Simulation summary

With TPSS, we obtain for MgO2Zn in Cm, #8 (remark: doubtful) a hole mass (harmonic mean over directions) of 0.866 m_e.

With r2SCAN meta-GGA, we obtain for CSi11 in Cm, #8 ([010]–[001] shear strain: +3%) a mean distance to the nearest neighbour of 2.202 Å, a shortest distance from Si to its first shell of neighbours of 1.976 Å and a longest distance from Si to its first shell of neighbours of 2.443 Å.

Calculations on C6Si5Sn in P3m1, #156 (uniaxial strain ε = -1% along [1-100]) with GFN1-xTB (tight binding) (remark: doubtful) yield a mean electron mass of 0.72 electron masses.

Calculations on CNNbTa in Cm, #8 (uniaxial strain ε = -2.4% along [010]) with MACE-MPA-0 (machine-learned potential) yield a volume of 11 Å³ per atom.

With DFT (PBE), we obtain for FeGa4La2Ni in Amm2, #38 ((001) in-plane biaxial strain of +1.2%) a volume of 21 Å³ per atom.

Calculations on strontium zirconate in P4mm, #99 (at 3 GPa) with DFT (PBE) yield a volume of 14 Å³ per atom. Experiment gives SrZrO3 (Pnma) at ambient pressure a volume of 13.79 Å³/atom (diffraction).

Calculations on CaMgS2 in R-3m, #166 with MACE-MPA-0 (machine-learned potential) yield a bulk modulus of 66 GPa.

With DFT (PBEsol), we obtain for AsGe2N4Tl in I-4, #82 (at 8 GPa) a change in volume of -9.141 %.

Calculations on InGa6Sb7 in Imm2 (-0.75% uniaxial strain along [010]) with DFT (PBEsol) yield a lattice constant a of 4.369 Å, a lattice constant b of 30.33 Å, a lattice constant c of 6.183 Å, a density of 5.616 g/cm³, a mean distance to the nearest neighbour of 2.652 Å and a shortest distance from Sb to its first shell of neighbours of 2.638 Å.

Calculations on C2HfNb in Pmmn, #59 with PET-OMat-S (machine-learned potential) yield a volume of 12 Å³ per atom.

With SevenNet-0 (machine-learned potential), we obtain for BiIn3O6 in R3, #146 a volume of 14 Å³ per atom.

With PET-MAD-S 1.6 (machine-learned potential), we obtain for Bi3Lu4P in Pm-3m, #221 an energy of formation of -1.0 eV per atom.

Calculations on In2NSb in R3m, #160 (uniaxial strain ε = -1.5% along [11-20]) with r2SCAN meta-GGA (remark: doubtful) yield a mean Fermi velocity of 5.140 10⁵ m/s.

Calculations on La2ScTl9 in P-3m1 (on the lattice of La2ScIn9) with DFT (PBE) yield a density of states within about 0.4 eV of the Fermi level of 0.481 states/eV per atom.

Calculations on MnFeGe2 in P6/mmm (-0.5% biaxial strain in the (0001) plane) with DFT-LDA yield a strain normal to the (0001) plane of 0.264 %.

Calculations on MgSe2Zn in P3m1, #156 with r2SCAN meta-GGA yield a volume of 25 Å³ per atom.

With DFT (PBEsol), we obtain for a sheet of Bi a mean distance to the nearest neighbour of 2.969 Å, a height between the outermost atoms of 2.950 Å, a lattice constant a of 4.548 Å, a lattice constant b of 4.827 Å and a mean distance from the Bi site to its 3 nearest neighbours of 3.043 Å.

With DFT (PBEsol), we obtain for Cu6S5Se in Cm, #8 ((010) in-plane biaxial strain of -1.6%) a density of states within about 0.4 eV of the Fermi level of 0.361 states/eV per atom and an energy relative to the unstrained cell of 4.426 meV/atom.

Calculations on Ag2Al2Se3Te in C2, #5 with PET-MAD-S 1.6+D3(BJ) (machine-learned potential) yield a bulk modulus of 54 GPa.

With CHGNet 0.3.0 (machine-learned potential), we obtain for HfO4V in P-4m2, #115 a lowest optical phonon at the zone centre (negative if imaginary) of -164.3 cm⁻¹.

With PBE+D3(BJ), we obtain for GaS in R3m a mean electron mass of 0.43 electron masses.

With MS2, we obtain for a 2D sheet of In6SSe5 (both in-plane lattice constants changed by -1%) an electron affinity of 4.1 eV.

With optB86b-vdW, we obtain for ruthenium ((0001) in-plane biaxial strain of +1.5%) a volume of 14 Å³ per atom. In the lab, unstrained Ru (P63/mmc) shows a volume of 13.55 Å³/atom (diffraction).

With DFT (PBE), we obtain for LiAgCl2 in P4/mmm a volume of 19 Å³ per atom.

With r2SCAN meta-GGA, we obtain for gallium phosphide (same cell size and shape as GaAs) (remark: without LO-TO splitting) a top optical phonon of 311 cm⁻¹. Experimentally, unstrained GaP (zinc blende, F-43m) has a highest zone-centre phonon of 367.3 cm⁻¹ (300 K, Raman scattering).

With DFT (PBEsol), we obtain for CsCl-type CoFe (uniaxial ε_[111] = +3%, ε⊥ = 0) a net moment of 2.3 μB per atom. In the lab, unstrained CoFe (Pm-3m) shows a saturation moment per atom of 2.4 μB (nearly complete atomic order).

With DFT (PBE), we obtain for PbSeSnTe in P4/mmm, #123 (uniaxial strain ε = +1.5% along [001]) an energy relative to the unstrained cell of 2.330 meV/atom and a uniaxial stress, positive in tension of 1.530 GPa.

Calculations on Li6Mn5O12 in C2, #5 with r2SCAN meta-GGA yield a theoretical gap between filled and empty bands at the mesh's k-points, which can be wider than the band gap (0 if under 0.1 eV) of 0.45 eV.

With DFT (PBE), we obtain for a sheet of BP (remark: without LO-TO splitting) a top optical phonon of 956 cm⁻¹.

With PET-OMAD-S (machine-learned potential), we obtain for HfMg4N8Si2Sn in P1, #1 a lowest optical phonon at the zone centre (negative if imaginary) of 140.7 cm⁻¹.

With DFT (PBE), we obtain for manganese dioxide in P4_2nm, #102 (uniaxial strain ε = +1% along [110]) (remark: doubtful) a hole mass (harmonic mean over directions) of 2.131 m_e.

With PW91, we obtain for AgBrNiP in R3m, #160 (at 4.5 GPa) a density of states within about 0.2 eV of the Fermi level of 0.657 states/eV per atom and a mean Fermi velocity of 3.040 10⁵ m/s.